Calculated properties

[BEEF-vdW] Ta₂Se (#129): cell volume per atom = 20 A^3/atom; vs measured: volume 18.67 Å³/atom (diffraction)
[MACE-MPA-0 (machine-learned potential)] TaSn₂Sc₃Ca₃O₁₄ (#150): cell volume per atom = 14 A^3/atom
[SevenNet-l3i5 (machine-learned potential)] NiPt (#166): cell volume per atom = 14 A^3/atom
[PET-OMAD-S (machine-learned potential)] Bi4SnTe4 (C2/m): cell volume per atom = 34 A^3/atom
[LDA] potassium hexafluoroantimonate (KSbF₆) (#225), +0.5% uniaxial strain along [001]: cell volume per atom = 21 A^3/atom
[HSE06+D3] Pt₄SnS₃Se₇ (#156), -2.25% biaxial strain in the (0001) plane: cell volume per atom = 21 A^3/atom
[PBEsol+D3(BJ)] BaBiSbO6 (P312): cell volume per atom = 17 A^3/atom
[HSE06] AuSbAs (#198): cell volume per atom = 23 A^3/atom
[HSE06] vacancy-ordered double perovskite Rb₂SeBr₆ (#225): cell volume per atom = 35 A^3/atom
[PET-OMat-S (machine-learned potential)] Ti5Ga2N3 (R-3m): cell volume per atom = 12 A^3/atom
[PET-OMat-S (machine-learned potential)] Al₇Cu₆Co (#10): cell volume per atom = 13 A^3/atom
[GGA-PBEsol] AgCuAl2S4 (I-42m), at 10 GPa: cell volume per atom = 18 A^3/atom
[r2SCAN+rVV10] TaZrTiSe₆ (#156), +1.5% biaxial strain in the (0001) plane: cell volume per atom = 24 A^3/atom
[HSE06] MgBa₂S₂Br₂ (#139): cell volume per atom = 29 A^3/atom
[GGA-PBEsol] HgPbMn2Te4 (C2/m): cell volume per atom = 26 A^3/atom
[r²SCAN] AuRh₃ (#221): cell volume per atom = 15 A^3/atom
[SevenNet-0 (machine-learned potential)] GaRhV₃Te₈ (#160): cell volume per atom = 26 A^3/atom
[SevenNet-0 (machine-learned potential)] Ir4CuAl3 (Pmmm): cell volume per atom = 14 A^3/atom
[mBEEF] PbHg2SSe2 (Cmc21): cell volume per atom = 31 A^3/atom
[LDA] Cu₃MoTe₄ (#215): cell volume per atom = 24 A^3/atom
[r²SCAN] Na2UF6 (Immm): cell volume per atom = 14 A^3/atom; vs measured: Na2UF6 (P3): volume 13.01 Å³/atom (diffraction)
[PET-OMAD-S (machine-learned potential)] Cd₂Pb₄TeSSe₄ (#5), +1.6% biaxial strain in the (100) plane: cell volume per atom = 27 A^3/atom
[MACE-MPA-0+D3(BJ) (machine-learned potential)] ScBi3Sb2Se9 (P3m1): cell volume per atom = 27 A^3/atom
[GGA-PBEsol] Mg2GeSiN4 (I-4): cell volume per atom = 11 A^3/atom